{"compound": "RuPd3", "space_group": "Pm-3m", "method": "PBE", "N(E) within ~0.4 eV of EF [states/eV per atom]": 1.618, "Hill-averaged shear modulus GH [GPa]": 85.15, "isotropic Young's modulus in the Voigt–Reuss–Hill (VRH) scheme [GPa]": 223.9, "highest phonon frequency at q = 0 for the cell used in the calculation [cm⁻¹]": 212.4, "mixing energy relative to Pd and Ru in the Fm3̄m structure [meV/atom]": 171.4, "isotropic Poisson ratio (VRH)": 0.315}
{"compound": "inverse perovskite Sc₃InC", "method": "LDA", "remark": "doubtful: the average over energy may be far from the value at the Fermi level itself, and can even change the other way", "N(E) within ~0.4 eV of EF [states/eV per atom]": 0.349}
{"compound": "osbornite (TiN)", "method": "revPBE", "N(E) within ~0.4 eV of EF [states/eV per atom]": 0.399}
{"compound": "TaAl₅", "space_group": "P6₃22", "method": "LDA (VWN)", "N(E) within ~0.4 eV of EF [states/eV per atom]": 0.534}
{"compound": "CuIr", "space_group": "P4/mmm", "method": "PW91", "N(E) within ~0.4 eV of EF [states/eV per atom]": 1.386, "mixing energy relative to Ir and Cu in the Fm3̄m structure [meV/atom]": 275.4}
{"compound": "ScPbS₂", "space_group": "P4/mmm", "method": "vdW-DF-cx", "N(E) within ~0.4 eV of EF [states/eV per atom]": 0.525}
{"compound": "HfZrC2", "space_group": "P4/mmm", "system": "1 + 1 superlattice", "method": "RPBE", "N(E) within ~0.4 eV of EF [states/eV per atom]": 0.154, "directionally averaged bare plasma frequency [eV]": 3.140, "in-plane Drude plasma frequency [eV]": 3.114, "intraband plasma energy for polarisation parallel to the c axis [eV]": 3.191, "ρ0λ averaged over transport directions [10⁻¹⁶ Ω m²]": 31.82, "in-plane ρ0 × λ (⊥ c) [10⁻¹⁶ Ω m²]": 33.08}
{"compound": "Al₂Mo", "space_group": "P4/mmm", "method": "PBEsol", "N(E) within ~0.4 eV of EF [states/eV per atom]": 0.455, "Hill-averaged shear modulus GH [GPa]": 57.03, "isotropic Young's modulus in the Voigt–Reuss–Hill (VRH) scheme [GPa]": 147.4, "highest phonon frequency at q = 0 for the cell used in the calculation [cm⁻¹]": 409.8, "isotropic Poisson ratio (VRH)": 0.292, "longitudinal sound velocity vl (polycrystalline) [km s⁻¹]": 6.620}
{"compound": "rock-salt HfC", "space_group": "Fm-3m", "method": "r²SCAN", "N(E) within ~0.4 eV of EF [states/eV per atom]": 0.128, "directionally averaged bare plasma frequency [eV]": 3.672, "ρ0λ averaged over transport directions [10⁻¹⁶ Ω m²]": 27.96}
{"compound": "Pd₃Rh", "space_group": "Pm3̄m", "method": "r²SCAN", "N(E) within ~0.4 eV of EF [states/eV per atom]": 1.590}
{"compound": "Ta₂VB₆", "space_group": "R3̄m", "method": "r²SCAN", "N(E) within ~0.4 eV of EF [states/eV per atom]": 0.386, "energy relative to the composition-weighted average of TaB₂ and VB₂ in their P6/mmm forms [meV/atom]": 11.47}
{"compound": "alpha-MoB₂", "experiment": "MoB2 (phase not stated): Young's modulus = 569 GPa", "method": "PBEsol", "N(E) within ~0.4 eV of EF [states/eV per atom]": 0.474, "Hill-averaged shear modulus GH [GPa]": 166.2, "isotropic Young's modulus in the Voigt–Reuss–Hill (VRH) scheme [GPa]": 425.3, "elastic constant C11 [GPa]": 606.8, "elastic constant C12 [GPa]": 146.9, "elastic constant C13 [GPa]": 246.3}
{"compound": "rock-salt InN", "space_group": "Fm3̄m", "method": "LDA", "remark": "doubtful", "N(E) within ~0.4 eV of EF [states/eV per atom]": 0.043}
{"compound": "TiSe₂", "space_group": "Pbcn", "method": "PBEsol", "N(E) within ~0.4 eV of EF [states/eV per atom]": 0.413}
{"compound": "HfTaB4", "space_group": "Pmmm", "method": "PBE", "N(E) within ~0.4 eV of EF [states/eV per atom]": 0.238, "energy relative to the composition-weighted average of HfB₂ and TaB₂ in their P6/mmm forms [meV/atom]": -5.104}
{"compound": "alpha-WC", "method": "PBEsol", "N(E) within ~0.4 eV of EF [states/eV per atom]": 0.151, "directionally averaged bare plasma frequency [eV]": 3.313, "in-plane Drude plasma frequency [eV]": 3.349, "intraband plasma energy for polarisation parallel to the c axis [eV]": 3.241, "ρ0λ averaged over transport directions [10⁻¹⁶ Ω m²]": 24.80, "in-plane ρ0 × λ (⊥ c) [10⁻¹⁶ Ω m²]": 23.51}
{"compound": "Fe", "space_group": "Fm3̄m", "method": "AM05", "remark": "doubtful", "N(E) within ~0.4 eV of EF [states/eV per atom]": 1.607}
{"compound": "Ni3RhAl4", "space_group": "Im-3m", "method": "PBEsol", "N(E) within ~0.4 eV of EF [states/eV per atom]": 0.500, "highest phonon frequency at q = 0 for the cell used in the calculation [cm⁻¹]": 380.0, "energy relative to the composition-weighted average of NiAl and RhAl in their Pm3̄m forms [meV/atom]": 36.85}
{"compound": "Ru", "space_group": "Fm-3m", "experiment": "Ru (P63/mmc): shear modulus = 172.6 GPa, Young's modulus = 414 GPa (annealed)", "method": "PBEsol", "N(E) within ~0.4 eV of EF [states/eV per atom]": 1.059, "Hill-averaged shear modulus GH [GPa]": 205.3, "isotropic Young's modulus in the Voigt–Reuss–Hill (VRH) scheme [GPa]": 513.3, "elastic constant C11 [GPa]": 519.7, "elastic constant C12 [GPa]": 254.1, "elastic constant C44 [GPa]": 274.9}
{"compound": "ZrV", "space_group": "Pm-3m", "method": "WC", "N(E) within ~0.4 eV of EF [states/eV per atom]": 1.566, "spin polarization near the Fermi level [%]": -8.79, "largest local magnetic moment (spin contribution) [μB]": 1.335}
{"compound": "cubic ZrN", "experiment": "ZrN (Fm-3m): plasma energy = 8.08 eV (film, Drude-Lorentz fit to a published dielectric function)", "method": "r²SCAN", "N(E) within ~0.4 eV of EF [states/eV per atom]": 0.320, "directionally averaged bare plasma frequency [eV]": 8.927, "ρ0λ averaged over transport directions [10⁻¹⁶ Ω m²]": 6.647}
{"compound": "LiAg", "space_group": "P4/nmm", "system": "4 + 4 superlattice", "method": "PBE", "N(E) within ~0.4 eV of EF [states/eV per atom]": 0.349}
{"compound": "α-Ca", "experiment": "shear modulus = 7.9 GPa (α (A1), 298 K), Young's modulus = 21 GPa (fcc), C11 = 28 GPa, C12 = 18 GPa, C44 = 14 GPa (single crystal)", "method": "PBEsol", "N(E) within ~0.4 eV of EF [states/eV per atom]": 1.177, "Hill-averaged shear modulus GH [GPa]": 8.30, "isotropic Young's modulus in the Voigt–Reuss–Hill (VRH) scheme [GPa]": 21.58, "elastic constant C11 [GPa]": 22.86, "elastic constant C12 [GPa]": 15.53, "elastic constant C44 [GPa]": 14.21}
{"compound": "face-centered cubic Pb", "method": "PBE", "remark": "doubtful", "N(E) within ~0.4 eV of EF [states/eV per atom]": 0.555}